r²SCAN gives rhombohedral HgSbP (R3m) a minimum ħω_p over polarizations of 1.65 eV, a middle principal plasma frequency normalised by the highest of 0.73, a solar absorptivity of a planar surface of 58 %, a visible light transmission (VLT) at 10 nm film thickness of 23 %, a Q_LSP (−ε′/ε″) at 633 nm of 0.00 and a R at 633 nm of 44 %. HSE gives triclinic CuNi2TeO6 (P1) (remark: without scattering by spins) a phonon thermal conductivity along a at 300 K from the BTE with HSE06 force constants of 8.27 W/mK, a lattice thermal conductivity along the b axis at 300 K from the Boltzmann transport equation with HSE06 of 7.24 W/mK, a κ_L,c (300 K, BTE, HSE06) of 8.18 W/mK, a HSE06-BTE average κ_lat at 300 K with no isotope scattering of 7.58 W/mK and a highest principal lattice thermal conductivity at 300 K from the Peierls–Boltzmann equation with the HSE06 hybrid functional of 8.56 W/mK. HSE predicts that rhombohedral KZn4P3 (R-3m) has a calculated VBM–CBM gap of 1.2 eV. r²SCAN gives a triclinic Ti4Ir3(01-2) slab (P-1) a γ_surf of 2.1 J/m². r²SCAN gives orthorhombic La4BiSe3 (Pmmm) a mass density of 6.78 g/cc, an energy relative to competing phases of 35 meV/atom, a cohesive energy E_c of 5.18 eV per atom and a density of states at the Fermi level of 0.58 per eV per atom. Experimentally, Zr2CuSb3 (P-4m2) has a volume of 22.51 Å³/atom (diffraction). r²SCAN gives tetragonal Zr2CuSb3 (P-4m2) a mean atomic volume of 22 Å3/atom. r²SCAN predicts that CaFeO2 (P-421m) has a mass density of 4.26 g/cc, an energy relative to competing phases of 75 meV/atom and a cohesive energy E_c of 5.39 eV per atom. vdW-DF3-opt2 predicts that BiMoO4 (Pnna) (remark: the magnetic order is undecided) has a magnetization M of 0.0 μ_B/atom. r²SCAN predicts that Li2SrAg2 (I4/mmm) has a root-mean-square band velocity at E_F of 7.22 10⁵ m/s, a plasma frequency ω_p along a of 4.29 eV, a plasma frequency along the b axis of 4.29 eV and an intraband plasma frequency for c-axis polarisation of 6.43 eV. r²SCAN+U predicts that CaLaFeSbO6 (P21) (remark: without LO-TO splitting) has a highest phonon wavenumber at q = 0 (without LO–TO splitting) of 696 cm^-1. r²SCAN predicts that monoclinic Ba5B4O10F2 (C2/c) has a shear elastic modulus of 26 GPa and a Young's modulus of 69 GPa. HSE gives monoclinic ordered Ta0.5Nb0.5O2 (P21) a calculated VBM–CBM gap of 1.2 eV. r²SCAN predicts that MnFe3Al4 (P4/mmm) (no spin) has a mass density of 5.90 g/cc, a cohesive energy E_c of 3.96 eV per atom and a density of states at the Fermi level of 1.428 per eV per atom. r²SCAN predicts that orthorhombic Y3Rh (Pnma) has a mean atomic volume of 27 Å3/atom. the Boltzmann equation for a metal (on r²SCAN's electron-phonon coupling, with PBEsol's spin-orbit correction) gives tetragonal Ta3Cu2 (I4/mmm) a conduction-electron mean free path at 300 K calculated with r2SCAN plus any correction for spin-orbit interaction of 5.1 nm, a phonon-limited electrical resistivity at 300 K (r2SCAN, including any spin-orbit correction) of 26.31 μΩ·cm, an electrical resistivity of a square nanowire 8 nm wide at 300 K (r2SCAN, with any SOC correction) of 30.2 μΩ·cm, an electron Drude lifetime τ_D at T = 300 K from r2SCAN, with spin–orbit correction if any of 9.8 fs, an electrical resistivity anisotropy ratio (max/min) of 4.07 and an electron-phonon resistivity at 300 K along the direction of highest conductivity of 19.70 μΩ·cm. Meep, on r²SCAN gives tetragonal Nd2Cu2Hg (P4/mbm) a wire-grid polarisation extinction ratio for 365 nm light of 28.6 dB and a wire grid polarizer transmission (365 nm) of 66 %. r²SCAN predicts that tetragonal NiRhSn4 (I422) has a shear elastic modulus of 53 GPa and a Young's modulus of 136 GPa. r²SCAN gives BaLaCuTe3 (Pnma) a lowest Grüneisen coefficient of Brillouin-zone-centre vibrations with frequencies exceeding 50 cm⁻¹ of 0.54, a −∂ln ω/∂ln V of the highest-frequency phonon at Γ of 0.64, a frequency shift per unit pressure of the highest Gamma-point phonon of 2.99 cm⁻¹ per GPa, a maximum zone-center phonon frequency without the nonanalytic correction of 160 cm^-1, a pressure coefficient of the highest-frequency Raman-active mode of 2.99 cm⁻¹ per GPa and a bulk modulus under hydrostatic pressure of 34 GPa. r²SCAN gives trigonal BaBi2O6 (P-31m) a B_0 of 77 GPa. r²SCAN gives the (001) surface of NaReO4 (I41/a) a γ_surf of 0.2 J/m². r²SCAN gives monoclinic Bi2Ti4O11 (C2/c) a B_0 of 125 GPa. In the lab, ZrSi (Cmcm) shows a volume of 17.49 Å³/atom (diffraction). r²SCAN gives beta-ZrSi (Cmcm) a mean atomic volume of 18 Å3/atom. r²SCAN gives LiSc4Se5S (C2/m) a shear elastic modulus of 44 GPa and a Young's modulus of 107 GPa. r²SCAN+rVV10 predicts that rhombohedral Sb8Te9 (R-3m) has a magnetization M of 0.0 μ_B/atom.